Calculated properties

| formula | space group | system | method | result | measured |
|---|---|---|---|---|---|
| Hg2Pb5S4Se3 | R3m | - | HISS | calculated min. direct gap 1.350 eV; hole eff. mass (directional harmonic avg.) 0.707 m_0 | - |
| tetragonal InBAl2Sb4 | I-4 | - | HISS | calculated min. direct gap 1.381 eV; hole eff. mass (directional harmonic avg.) 0.177 m_0 | - |
| half-Heusler ZrIrSb | - | (001) plane strained biaxially by -3.6% | HSE06 | calculated min. direct gap 2.522 eV | unstrained ZrIrSb (F-43m): smallest direct gap 1.9 eV (powder, diffuse reflectance) |
| orthorhombic Ag2HgSiS4 | Pmn21 | - | LC-ωPBE | calculated min. direct gap 6.764 eV | - |
| triclinic AsOF | P-1 | under 8 GPa | vdW-DF-cx | calculated min. direct gap 3.886 eV | - |
| In4GaAs4Sb | I-4m2 | +0.75% biaxial strain in the (001) plane | HSE06 | calculated min. direct gap 0.204 eV; strain energy 0.818 meV per atom; average in-plane normal stress (+ tensile, − compressive) 0.609 GPa | - |
| LiAlS2 | I-42d | - | HISS | calculated min. direct gap 5.014 eV | - |
| wurtzite ZnTe | P63mc | +1.5% [11-20] uniaxial strain, lateral dimensions fixed | r2SCAN0 | calculated min. direct gap 3.131 eV | ZnTe (P63mc): band gap 2.3 eV (nanostructure, micro-photoluminescence of single nanowires at room temperature) |
| tetragonal RbN3 | P4/mmm | - | HSE06@PBE | calculated min. direct gap 4.987 eV | - |
| CsTlSe | C2/m | - | HSE06 | calculated min. direct gap 2.233 eV | - |
| monoclinic Fr2Ga2P2O | C2/m | fixed Fr2Ga2As2O cell | r2SCAN | calculated min. direct gap 1.170 eV | - |
| tetragonal BaLuF5 | P4/mmm | - | PBEsol | calculated min. direct gap 6.587 eV | - |
| tetragonal AuAlSnS4 | I-4 | fixed AgAlSnS4 cell | HISS | calculated min. direct gap 2.745 eV | - |
| tetragonal Li2CdI4 | P-42m | (001) plane strained biaxially by +2.4% | B1WC | calculated min. direct gap 3.588 eV | - |
| orthorhombic HZnOF | Pnma | +4.5% shear deformation between [100] and [010] | LDA | calculated min. direct gap 2.511 eV | - |
| Lu2Se3 | P21/m | - | PBEsol | calculated min. direct gap 0.880 eV | - |